We ran r2SCAN on Na4SiSe4 (#121) and found that its bulk modulus K is 22 GPa. We ran r2SCAN on LaIrGe3 (#107) and found that its bulk modulus K is 112 GPa. When MgZrCu2 (Fm-3m) is calculated with r2SCAN, the bulk modulus K is 110 GPa. We ran r2SCAN on KCoNiAs2 (#119) and found that its bulk modulus K is 42 GPa. When LiBe2FeO4 (#166) is calculated with r2SCAN+U, the bulk modulus K is 163 GPa. When olivine-type BeAl2O4 is calculated with r2SCAN, the bulk modulus K is 236 GPa. In the lab, it shows a bulk modulus of 240 GPa (single crystal, aggregate average of measured single-crystal elastic constants). When SrCuF4 (#140) is calculated with r2SCAN, the bulk modulus K is 74 GPa. When CaRh2B2 (Fddd) is calculated with PBE, the bulk modulus K is 152 GPa. When Y2NiIr (#26) (no spin) is calculated with r2SCAN, the bulk modulus K is 98 GPa. We ran PBE on ZrOS (P213) and found that its bulk modulus K is 131 GPa. When CaMgIr4B4 (F222) is calculated with r2SCAN, the bulk modulus K is 190 GPa. We ran r2SCAN on GdReC2 (P63/mmc) and found that its bulk modulus K is 248 GPa.